In experiments on SrCN2 (R-3m), a = 3.973, c = 15.028 Å (293 K, diffraction). At the DFT (PBE) level, beta-SrCN2 in R-3m shows a mass per unit volume of 3.013 g/cc, a mean nearest-neighbour distance of 1.592 angstrom, an a-axis lattice constant of 4.007 angstrom, a c of 15.18 angstrom and a ⟨d⟩ from the Sr site to its 6 NNs of 2.649 angstrom.

At the DFT (PBE) level, Cu2AgNi3Ge2 in Pmm2 shows a volume per atom of 13.0 Å3/atom.

According to DFT (r2SCAN), Zn3CdS2Te2 in P-4m2 has a theoretical lowest direct band-gap energy E_dir of 1.270 eV.

According to PET-OMAD-S (machine-learned potential), CuPt-ordered InP0.5As0.5 ((10-10) plane strained biaxially by -1.5%) has a volume per atom of 26.3 Å3/atom.

According to DFT (PBE), GaN (gallium nitride) ((11-20) plane strained biaxially by +3%) has an energy relative to the unstrained structure of 21.54 meV/atom and an average in-plane stress (tensile positive) of 10.41 GPa.

At the DFT (PBE) level, GeSi2N4 in Pm ((001) plane strained biaxially by +1.6%) shows a theoretical E_gap of 3.28 eV.

According to PBE+D3, ordered In0.5Al0.5Sb in P3m1 (using the GaAlSb2 cell parameters) has a theoretical E_gap of 0.58 eV.

At the DFT (r2SCAN) level, ZnCd4MgS6 in P3m1 shows a theoretical E_gap of 1.88 eV.

At the DFT (PBEsol) level, Zn2Hg2S3Se in P3m1 shows a bulk elastic modulus of 62 GPa.

According to DFT (PBE), Ga2AlIn3P3As3 in P31m ((0001) plane strained biaxially by -0.5%) has an a-axis lattice constant of 7.091 angstrom, a c of 13.69 angstrom, a mass per unit volume of 4.617 g/cc, a mean nearest-neighbour distance of 2.500 angstrom, a shortest P–neighbor distance in the first coordination shell of 2.462 angstrom and a maximum distance from P to its first-shell neighbors of 2.584 angstrom.

At the rVV10 level, PtSi (platinum silicide) in Pm-3m shows an electronic DOS in a window of about ±0.2 eV centered on the Fermi energy of 0.396 states/eV per atom and a total-energy difference E − E_Pnma of 462.7 meV/atom.

According to DFT (PBE), an isolated sheet of ordered FeSe0.5Te0.5 has a highest spin moment of any atom of 1.769 Bohr magnetons.

At the MACE-MPA-0 (machine-learned potential) level, Hf4AuAgAl6 in C2/m shows a Hill-averaged shear modulus GH of 81.62 GPa, a Hill-averaged Young's modulus of 206.5 GPa, a polycrystalline Poisson's ratio ν (Hill average) of 0.265, a longitudinal wave speed cL in a polycrystal of 5.245 km s⁻¹, a speed of sound (shear waves, polycrystal) of 2.966 km s⁻¹ and a θD^el of 377.5 K.

According to PET-OMat-S (machine-learned potential), AlMo4Mg in C2/m ((001) plane strained biaxially by +1.2%) has an energy relative to the unstrained structure of 3.065 meV/atom and an average in-plane stress (tensile positive) of 2.496 GPa.

At the DFT (PBE) level, NiMgO2 in C2/m (remark: doubtful) shows a shortest Mg–neighbor distance in the first coordination shell of 2.086 angstrom and a maximum distance from Mg to its first-shell neighbors of 2.134 angstrom.

At the DFT-LDA level, PtZrS4 in P2/m ((100) plane strained biaxially by -3%) (remark: doubtful: the gap is so narrow that the bands may be inverted) shows a conduction-band effective mass of 0.36 mₑ.